crystal & space group & case & method & remark & result & lab value \\
\hline
monoclinic ordered CdSe₀.₅Te₀.₅ & Cm, #8 & - & PBE & - & calculated Eg 0.5 eV & - \\
cubic Tb₄V₂C & Fd-3m, #227 & - & PBE & - & ΔEf 0.2 eV/atom & - \\
CdNi₂Br₆ & - & freestanding sheet, uniaxially strained in-plane by -2%, normal to a shortest lattice vector & LDA & - & valence band maximum below the vacuum level 6.0 eV & - \\
orthorhombic BaSi (barium monosilicide) & Cmcm, #63 & - & SevenNet-l3i5 (machine-learned potential) & - & volume 32 A^3/atom & volume 30.97 Å³/atom (diffraction) \\
cubic BaTiO3 & Pm-3m & - & GW (G₀W₀@PBE) & - & calculated Eg 3.1 eV & band gap 3.41 eV (thermal gap from high-temperature equilibrium conductivity (above 600 C), conductivity minimum vs PO2) \\
WSSe & - & sheet, -1.2% biaxial strain in its plane & r2SCAN & doubtful & valence band maximum below the vacuum level 5.9 eV & - \\
GaSb (gallium(III) antimonide) & - & -0.8% strain applied along the [001] axis & LDA & - & volume 28 A^3/atom & - \\
SnGe4Te5 & Cm & - & PBEsol & doubtful: the gap is so narrow that the bands may be inverted & directionally averaged hole effective mass (harmonic mean) 0.047 m_e & - \\
trigonal NiAgIn & P3m1, #156 & - & PBEsol & - & density of states N(E) averaged over approximately EF ± 0.4 eV 0.504 states/eV per atom & - \\
SnPtS2Se2 & - & sheet, -1.2% biaxial strain in its plane & RPBE & doubtful & electron affinity (EA) 4.8 eV & - \\
orthorhombic ordered Si₀.₅Ge₀.₅ & Ama2, #40 & - & PBE & - & a-axis lattice constant 3.970 angstrom; unit cell dimension b 11.21 angstrom; c 7.939 angstrom; ρ 3.785 g/cm^3; mean nearest-neighbour distance 2.402 angstrom; shortest bond length from Si to its first coordination sphere 2.385 angstrom & - \\
trigonal MgAg & P3m1, #156 & - & LDA & doubtful & density of states N(E) averaged over approximately EF ± 0.4 eV 0.322 states/eV per atom & - \\
trigonal Sr₃ZrTiRuO₉ & P3m1, #156 & -0.8% strain applied along the [0001] axis & MACE-MPA-0 (machine-learned potential) & - & volume 13 A^3/atom & - \\
ordered AlSe₀.₅S₀.₅ & - & freestanding sheet & HSE06@PBE & doubtful & valence band maximum below the vacuum level 6.6 eV & - \\
α-lithium metaborate & - & -1.5% strain applied along the [001] axis & revPBE+D3 & doubtful & me* 0.64 m_e & - \\
tetragonal AuCu₂AsSe₄ & P-42m, #111 & - & PBE & - & density of states N(E) averaged over approximately EF ± 0.2 eV 0.565 states/eV per atom & - \\
cubic Sr₂TaTiO₆ & Fm-3m, #225 & - & PBE & - & DOS(EF) 0.212 states/eV per atom & - \\
TaS2 & - & sheet & PBE & - & density of states N(E) averaged over approximately EF ± 0.2 eV 0.759 states/eV per atom & - \\
NbWVS₆ & - & freestanding sheet & PET-OMAD-S (machine-learned potential) & - & ΔEf -1.0 eV/atom & - \\
orthorhombic HfZr₂MoO₈ & Pmm2, #25 & - & PET-OMat-S (machine-learned potential) & - & VRH shear modulus G 88.64 GPa; isotropic Young's modulus in the Voigt–Reuss–Hill (VRH) scheme 227.0 GPa & - \\
WC-type vanadium(III) nitride & - & 9 GPa & r2SCAN & doubtful: it includes the strain energy of another functional's geometry & enthalpy relative to the rock-salt phase -229.4 meV per atom & - \\
high quartz (silicon(IV) oxide) & - & (0001) biaxial strain, ε∥ = +3%, ε⊥ = 0 & PBE0@PBE & - & calculated Eg (direct) 8.187 eV & unstrained SiO2 (P42/mnm): optical gap 8.75 eV (single crystal, 290 K, optical absorption threshold) \\
wurtzite cadmium monosulfide & - & +3% (0001) biaxial strain & PBE & - & strain energy per atom 12.97 meV per atom; average in-plane normal stress (+ tensile, − compressive) 2.563 GPa & - \\
orthorhombic MgSiP₂ (magnesium silicon diphosphide) & Pna2₁, #33 & - & PBE & - & volume 21 A^3/atom & MgSiP2 (I-42d): volume 20.65 Å³/atom (diffraction) \\